DFT results

In experiments on unstrained InP (F-43m), the volume is 25.27 Å³/atom (diffraction). At the PET-MAD-S 1.6 (machine-learned potential) level, ZB indium(III) phosphide (-0.75% (110) biaxial strain) shows an average volume per atom of 25 Å³ per atom. According to HSE06, In5P4Sb (space group Cm) (+3% uniaxial strain along [100], other dimensions held) has a theoretical E_gap of 0.5 eV.